Calculated properties

When orthorhombic titanium tungsten oxide TiWO4 [Cmmm] is calculated with r2SCAN+U shifted to the HSE06 gap, the refractive index n along [100] at λ = 589 nm is 2.65, the index of refraction for b-polarized light (589 nm) is 1.57 and the index of refraction for c-polarized light (589 nm) is 2.59.
We ran r2SCAN on Co6ZnIn5 [Cmmm] and found that its magnetic moment is 0.0 μB per atom.
We ran r2SCAN on hexagonal cesium palladium hydride CsPdH3 [P63/mmc] and found that its ε_2 at 3 eV excluding the intraband (Drude) term is 0.26 and its ε_2 at 5 eV excluding the intraband (Drude) term is 1.6.
We ran r2SCAN on TmNi4Au [F-43m] and found that its C11 is 260 GPa, its C12 is 122 GPa and its C44 is 83.2 GPa.
We ran r2SCAN+U on tetragonal niobium tungsten oxide Nb2WO6 [P42/mnm] and found that its splitting between the top valence band and the next same-spin band is 0.68 eV.
We ran r2SCAN on Sr2NdCu2NbO8 [I4/mcm] and found that its splitting between the top valence band and the next same-spin band is 0.00 eV.
We ran r2SCAN+rVV10 on monoclinic Se [C2/m] and found that its volume is 25 A^3/atom. In the lab, Se (P21/c) shows a volume of 29.25 Å³/atom (150 K, diffraction).
When tetragonal yttrium palladium antimonide Y4Pd15Sb [P4/mmm] is calculated with r2SCAN, the wavelength of the reflectance dip is 630 nm and the reflectance at the dip is 46 %.
When tetragonal Y3Pd2Al intermetallic [P4/mmm] is calculated with r2SCAN, the elastic shear modulus is 32.7 GPa, the E is 86.6 GPa, the Poisson ratio is 0.32, the density is 6.31 g/cm^3, the bulk modulus B is 82.1 GPa and the universal anisotropy index (5G_V/G_R + K_V/K_R − 6) is 0.39.
We ran r2SCAN+rVV10 on La8Sb3Te4Se [R-3m] and found that its ρ × λ (worst axis) is 27.4 ×10⁻¹⁶ Ω m².
When ScCoNi [Imma] is calculated with r2SCAN, the unscreened Drude plasma energy is 3.44 eV, the lowest of the three principal unscreened plasma energies is 3.27 eV, the lowest bulk plasmon energy is 10.13 eV, the quasi-static Q_LSPR (−ε_1/ε_2) at 633 nm is 0.27, the solar absorptance of an opaque sample is 37 % and the daylight transmission at 10 nm thickness is 20 %.
We ran r2SCAN+rVV10 on triclinic In5Ga2Bi4 intermetallic [P-1] and found that its C24 is 2.6 GPa, its C25 is -0.5 GPa, its C26 is -0.1 GPa, its C34 is 0.9 GPa, its C35 is -0.5 GPa and its C36 is 0.2 GPa.